First-principles data

At the TM level, ZrPdNiAl (P-6m2) shows an average volume per atom of 15.7 Å3/atom.

At the r²SCAN level, IrPd3 (Pm-3m) shows an average volume per atom of 14.7 Å3/atom.

At the SevenNet-l3i5 (machine-learned potential) level, VMnPd6 (P4/mmm) (at 10 GPa) shows an average volume per atom of 14.2 Å3/atom.

As measured, Zn2TiO4 (P4322) has a volume of 10.81 Å³/atom (diffraction). According to r²SCAN, Zn2TiO4 (I4/mmm) has an average volume per atom of 11.1 Å3/atom.

In the lab, Cs2AgInCl6 (Fm-3m) shows a volume of 28.68 Å³/atom (213 K, diffraction). At the MS-B86bl level, Cs2AgInCl6 double perovskite shows an average volume per atom of 31.3 Å3/atom.

At the PET-OMat-S (machine-learned potential) level, FeCu3C6N6 (P-31m) shows an average volume per atom of 17.3 Å3/atom.

At the PET-OMAD-S (machine-learned potential) level, Cd2Zn5Te7 (R3m) (+0.5% biaxial strain in the (0001) plane) shows an average volume per atom of 29.9 Å3/atom.

According to GGA-PBEsol, CeAsSb (P4/nmm) has an average volume per atom of 24.5 Å3/atom.